{"compound": "Sn₂Co₃Mn₃", "space_group": "#99", "method": "SevenNet-l3i5 (machine-learned potential)", "remark": "not the ground state; without LO-TO splitting", "ω_max(Γ) [cm-1]": 284}
{"compound": "InScN₂", "space_group": "#123", "system": "ε_[100] = -1.5%, uniaxial", "method": "PBEsol", "remark": "without LO-TO splitting", "ω_max(Γ) [cm-1]": 499}
{"compound": "NaLiAsPN4", "space_group": "I-4", "method": "PBEsol", "remark": "without LO-TO splitting", "ω_max(Γ) [cm-1]": 946}
{"compound": "TaP", "space_group": "#109", "experiment": "highest zone-centre phonon 410.9 cm⁻¹ (non-centrosymmetric body-centred tetragonal (NbAs type), single crystal, 300 K, polarized micro-Raman)", "method": "LDA", "remark": "without LO-TO splitting", "ω_max(Γ) [cm-1]": 415}
{"compound": "TiSi", "space_group": "#65", "system": "(001) biaxial strain, ε = -1.5%", "method": "r2SCAN", "remark": "without LO-TO splitting", "ω_max(Γ) [cm-1]": 367}
{"compound": "TiAl₂MgO₆", "space_group": "#123", "method": "MACE-MPA-0 (machine-learned potential)", "remark": "without LO-TO splitting", "ω_max(Γ) [cm-1]": 856}
{"compound": "rutile-type NiF₂", "system": "(001) biaxial strain, ε = +1.6%", "method": "PBEsol+U", "remark": "without LO-TO splitting", "ω_max(Γ) [cm-1]": 516}
{"compound": "rock-salt ZrN", "space_group": "#225", "method": "PET-OMat-S (machine-learned potential)", "remark": "without LO-TO splitting", "ω_max(Γ) [cm-1]": 462}
{"compound": "LuSi₂", "space_group": "#191", "system": "(0001) biaxial strain, ε = +0.5%", "method": "PBE", "remark": "without LO-TO splitting", "ω_max(Γ) [cm-1]": 391}
{"compound": "Rb2AuCuO2", "space_group": "C2/m", "method": "r2SCAN", "remark": "without LO-TO splitting", "ω_max(Γ) [cm-1]": 609}
{"compound": "tetradymite-type Sb₂SeTe₂", "system": "(0001) biaxial strain, ε = -0.8%", "experiment": "unstrained Sb2SeTe2 (rhombohedral tetradymite-type, R-3m): highest zone-centre phonon 168 cm⁻¹ (300 K, polarised micro-Raman)", "method": "PBE+D3(BJ)", "remark": "without LO-TO splitting", "ω_max(Γ) [cm-1]": 182}
{"compound": "LuYSi₂O₇", "space_group": "#5", "method": "PBEsol", "remark": "without LO-TO splitting", "ω_max(Γ) [cm-1]": 1062}
{"compound": "cubic Laves phase PbAu₂", "method": "PBEsol", "remark": "without LO-TO splitting", "ω_max(Γ) [cm-1]": 185}
{"compound": "Sn₂CuPd₃", "space_group": "#71", "method": "PBE", "remark": "without LO-TO splitting", "ω_max(Γ) [cm-1]": 184}
{"compound": "Ni₃PtGeSi₃", "space_group": "#6", "method": "PET-OMat-S (machine-learned potential)", "remark": "without LO-TO splitting", "ω_max(Γ) [cm-1]": 384}
{"compound": "NaI", "space_group": "Fm-3m", "system": "-3% uniaxial strain along [111]", "experiment": "NaI (Fm-3m): highest zone-centre phonon 115 cm⁻¹ (film, far-infrared transmission)", "method": "MACE-MPA-0 (machine-learned potential)", "remark": "without LO-TO splitting", "ω_max(Γ) [cm-1]": 103}